CaYPt$_{4}$Ga$_{2}$ in P$\bar{6}$m2, hexagonal by N12 -> mean atomic volume 18.5 Å³/atom
CdZn$_{4}$Se$_{4}$Te in R3m, rhombohedral, ε$_{biax}$ = +1.6% in the (11$\bar{2}$0) plane by SOGGA -> mean atomic volume 24.7 Å³/atom
YRhPb in P4/nmm, tetragonal by r2SCAN+SOC -> mean atomic volume 23.1 Å³/atom
IrPtSn$_{4}$ in P4/mmm, tetragonal, ε$_{biax}$ = +1.6% in the (001) plane by LDA -> mean atomic volume 21.5 Å³/atom
NaAcTe$_{2}$ in R$\bar{3}$m, rhombohedral by PET-OMat-S (machine-learned potential) -> mean atomic volume 37.4 Å³/atom
Au$_{3}$VSe$_{4}$ in P$\bar{4}$3m, cubic by SCAN -> mean atomic volume 25.8 Å³/atom
TiPdGe in P$\bar{6}$2m, hexagonal, ε$_{biax}$ = +3.6% in the (0001) plane by SevenNet-0 (machine-learned potential) -> mean atomic volume 16.1 Å³/atom [measured: unstrained TiPdGe (P-62m): volume 15.52 Å³/atom (293 K, diffraction)]
Hf$_{2}$B$_{3}$C in Imm2, orthorhombic by PBEsol -> mean atomic volume 9.4 Å³/atom
SrCa$_{2}$Zn in P4/mmm, tetragonal by HSE06 -> mean atomic volume 37.1 Å³/atom
Mo$_{4}$ZnSiC$_{2}$ in P$\bar{6}$m2, hexagonal by PET-MAD-S 1.6 (machine-learned potential) -> mean atomic volume 13.0 Å³/atom
Rb$_{2}$PtF$_{4}$Cl$_{2}$ in I4/mmm, tetragonal by PET-MAD-S 1.6 (machine-learned potential) -> mean atomic volume 20.4 Å³/atom
ScNbAl$_{4}$ in F$\bar{4}$3m, cubic by PBEsol -> mean atomic volume 16.5 Å³/atom
LaIrIn5 in P4/mmm by HISS+SOC -> mean atomic volume 23.9 Å³/atom
SbNS$_{2}$Cl$_{6}$ in Immm, orthorhombic, pressure: 1 GPa by r2SCAN+D3(BJ) -> mean atomic volume 24.1 Å³/atom [measured: SbNS2Cl6 (Immm) at ambient pressure: volume 26.22 Å³/atom (diffraction)]
TiPt$_{3}$ in I4/mmm, tetragonal by AM05 -> mean atomic volume 14.8 Å³/atom [measured: TiPt3 (P-3m1): volume 14.61 Å³/atom (diffraction)]
GaTaO4 in Cmmm by revTPSS -> mean atomic volume 11.1 Å³/atom
PbSi$_{4}$C$_{5}$ in R3m, rhombohedral by r2SCAN -> mean atomic volume 11.8 Å³/atom
MnInAl in Pmmm, orthorhombic by PET-OMat-S (machine-learned potential) -> mean atomic volume 18.5 Å³/atom
MoO3 in P63, -2.4% biaxial strain in the (10-10) plane by r2SCAN -> mean atomic volume 11.8 Å³/atom [measured: unstrained MoO3 (Pnma): volume 12.69 Å³/atom (diffraction)]
BaCaPbBi in Pmmm, orthorhombic by PET-OMAD-S (machine-learned potential) -> mean atomic volume 33.3 Å³/atom
Ni2ZnSb in Fm-3m by BEEF-vdW -> mean atomic volume 14.4 Å³/atom
NbSe4 in P4/mcc by SG4 -> mean atomic volume 21.8 Å³/atom
Sc$_{2}$AlF$_{9}$ in P$\bar{3}$m1, trigonal, ε$_{biax}$ = -0.8% in the (0001) plane by r2SCAN -> mean atomic volume 14.6 Å³/atom
La$_{2}$InGa in P4/mmm, tetragonal by SCAN -> mean atomic volume 28.7 Å³/atom
KAgF6 in R-3m, at 6 GPa by PBEsol -> mean atomic volume 12.7 Å³/atom
GeSi$_{2}$ in Imma, orthorhombic by LDA -> mean atomic volume 20.5 Å³/atom
HfFeIrAl in F$\bar{4}$3m, cubic by r2SCAN -> mean atomic volume 14.5 Å³/atom
H$_{2}$Hg$_{2}$O$_{3}$ in P$\bar{3}$m1, trigonal by rVV10 -> mean atomic volume 12.5 Å³/atom
Cd4SSe3 in Pmmm by r2SCAN -> mean atomic volume 22.3 Å³/atom
CdMg$_{3}$S$_{4}$ in Pmm2, orthorhombic by SevenNet-0 (machine-learned potential) -> mean atomic volume 23.8 Å³/atom
GaBiO$_{4}$ in Cmmm, orthorhombic by r2SCAN -> mean atomic volume 11.8 Å³/atom
Mg$_{2}$Si in Fm$\bar{3}$m, cubic by r2SCAN+D4 -> mean atomic volume 20.9 Å³/atom [measured: volume 21.22 Å³/atom (diffraction)]